Computed values

According to r2SCAN+rVV10, W2Ga5 (P4/mbm) has a calculated bandgap energy of 0.00 eV.
According to r2SCAN+D4, AlSbI6 (C2/m) has a calculated bandgap energy of 2.30 eV.
According to r2SCAN+rVV10, Ba3RhN3 (P63/m) has a calculated bandgap energy of 0.00 eV.
At the r²SCAN level, KNdGeS4 (P21) (remark: 4f levels left out) shows a calculated bandgap energy of 2.79 eV.
At the DD-r2SCANH with spin-orbit coupling level, Lu2InGa3O9 (P63cm) shows a calculated bandgap energy of 5.26 eV.
According to optB86b-vdW, MgSeI6 (P312) has a calculated bandgap energy of 1.19 eV.
At the G0W0 with spin-orbit coupling level, Li2Ge2NbB3O12 (I-4) shows a calculated bandgap energy of 7.13 eV.
At the GW (G0W0 from r2SCAN) level, cubic BAs (F-43m) shows a calculated bandgap energy of 2.07 eV. As measured, BAs (F-43m) has a band gap of 1.81 eV (cubic).
At the HSE06 level, ilmenite CdTiO3 (R-3) shows a calculated bandgap energy of 4.66 eV. Measurements on CdTiO3 (R-3) find a band gap of 4.03 eV (film, 174.85 nm, UV-Vis transmission).
According to r²SCAN, LiPaRh2 (Fm-3m) has a calculated bandgap energy of 0.00 eV.
At the HSE06 level, Rb2P3 (Fmmm) shows a calculated bandgap energy of 1.35 eV.
According to r2SCAN+rVV10, ScIn3Cl6 (P21/c) has a calculated bandgap energy of 2.66 eV.
At the HSE06 level, InF3 (Pm-3m) shows a calculated bandgap energy of 6.14 eV. Experiment gives InF3 (R-3c) a band gap of 8.2 eV.
At the HSE06 level, HBO2 (P212121) shows a calculated bandgap energy of 9.12 eV.
At the HSE06 level, LiAlS2 (I-42d) shows a calculated bandgap energy of 4.60 eV.
According to r²SCAN, Na3SbSe3 (P213) has a calculated bandgap energy of 2.38 eV.
At the vdW-DF3-opt2 level, PbGe3Te4 (R3m) shows a calculated bandgap energy of 0.66 eV.
According to r²SCAN, WO2Cl2·H2O (Pmn21) has a calculated bandgap energy of 2.77 eV.
According to r2SCAN+rVV10, LuCoC (P42/mmc) has a calculated bandgap energy of 0.00 eV.
At the HSE06 level, TlIO3 (R3m) shows a calculated bandgap energy of 3.67 eV.
At the HSE06 level, K4MgAs2 (R-3m) shows a calculated bandgap energy of 1.02 eV.
At the HSE06+D3 level, MoO3 (P21) shows a calculated bandgap energy of 3.27 eV. Measurements on MoO3 (α) find a band gap of 3.0 eV (approximate, reported values vary from 2.7 to 3.2 eV).
According to HSE06, ordered Hg0.5Cd0.5S (R-3m) has a calculated bandgap energy of 1.66 eV.
At the HSE06 with spin-orbit coupling level, InTeI (Pnnm) shows a calculated bandgap energy of 1.81 eV.